r2SCAN meta-GGA gives NaLi2F3 in I4/mmm, no. 139 (remark: without LO-TO splitting) a highest phonon wavenumber at q = 0 (without LO–TO splitting) of 544 cm-1. PET-OMAD-S (machine-learned potential) predicts that TiNbNi2Zn2 in P-3m1, no. 164 (5 GPa) (remark: without LO-TO splitting) has a highest phonon wavenumber at q = 0 (without LO–TO splitting) of 336 cm-1. HSE06+D3 predicts that hexagonal GaTe in P63/mmc, no. 194 (uniaxial strain ∥ [1-100]: +1.2%) has a computed VBM–CBM gap of 0.92 eV. As measured, GaTe (P63/mmc) has a smallest direct gap of 1.45 eV (film, optical transmission). r2SCAN+D3(BJ) gives CoZnI3Br in P1 a volume of 36.4 Å³ per atom. DFT-LDA gives MgGeTe2 in P63mc, no. 186 (remark: without LO-TO splitting) a highest phonon wavenumber at q = 0 (without LO–TO splitting) of 296 cm-1. PET-OMAD-S (machine-learned potential) predicts that Mg2Pd3Sn in P-3m1, no. 164 has a stiffness matrix element C44 of 30.48 GPa, a ν_VRH of 0.353, a polycrystalline longitudinal elastic wave velocity v_l of 4.361 km/s, a v_t (polycrystal) of 2.076 km/s and a Debye temperature (elastic) of 275.2 K. DFT (PBEsol) predicts that CsCl-type CoSi in Pm-3m (-2.25% biaxial strain in the (001) plane, other dimensions held) has a density of states within about 0.2 eV of the Fermi energy of 0.831 states/eV per atom, a mean Fermi speed of 2.756 10⁵ m/s, a spin polarization near E_F of -46.20 %, a largest atomic spin magnetic moment of 0.411 μ_B, a strain energy per atom of 13.95 meV atom⁻¹ and an average in-plane normal stress (+ tensile, − compressive) of -10.64 GPa. DFT (PBEsol) gives Ba3LaC4 in I4/mmm, no. 139 (lattice fixed to that of Ba3LaO4) (remark: doubtful: a missing or small moment may come from starting with too little spin, or none) a density of states within about 0.2 eV of the Fermi energy of 0.885 states/eV per atom. r2SCAN+D3(BJ) gives β-GaSe in P63/mmc, no. 194 (2 GPa) a lattice thermal conductivity at room temperature, averaged over x, y and z of 18.35 W/mK, an in-plane (⊥ c) lattice thermal conductivity at room temperature of 25.55 W/mK, a c-axis κ_lat at room temperature of 3.938 W/mK and an average κ_L at room temperature (isotopically pure) of 19.41 W/mK. Experimentally, GaSe (P-6m2) at ambient pressure has a thermal conductivity of 16.2 W/(m K) (single crystal, in the basal plane, 300 K, read from curves of Guseinov & Rasulov 1966) and a thermal conductivity of 2 W/(m K) (single crystal, along c, 300 K, read from curves of Guseinov & Rasulov 1966). LAK gives Hf3CN2 in I4/mmm, no. 139 (lattice fixed to that of Ti3CN2) a density of states within about 0.2 eV of the Fermi energy of 0.184 states/eV per atom. r2SCAN meta-GGA predicts that WRh3 in P63/mmc has an intrinsic resistivity at 300 K of 21.6 uOhm cm. DFT-LDA predicts that LaZnAuAg in R3m, no. 160 has an E_form of -0.41 eV atom⁻¹. MACE-MPA-0 (machine-learned potential) predicts that Ag2O in Fm-3m, no. 225 has a volume of 15.9 Å³ per atom. When Ag2O (Pn-3m) is measured, the volume is 17.50 Å³/atom (diffraction). DFT (PBEsol) predicts that ZnGa2SiAs4 in I-42m, no. 121 (-2% biaxial strain parallel to (100)) (remark: without LO-TO splitting) has a highest phonon wavenumber at q = 0 (without LO–TO splitting) of 391 cm-1. r2SCAN+D3(BJ) predicts that CdIn2Se4 in I422 has a computed VBM–CBM gap of 0.00 eV. Measurements on CdIn2Se4 (phase not stated) find a band gap of 1.55 eV (298 K). r2SCAN meta-GGA gives MoAl5 in P6322, no. 182 a density of states within about 0.4 eV of the Fermi energy of 0.183 states/eV per atom, a VRH shear modulus G of 106.5 GPa, an isotropic Young's modulus in the Voigt–Reuss–Hill (VRH) scheme of 252.5 GPa, a stiffness matrix element C11 of 259.5 GPa, a stiffness matrix element C12 of 69.76 GPa and a stiffness matrix element C13 of 61.68 GPa.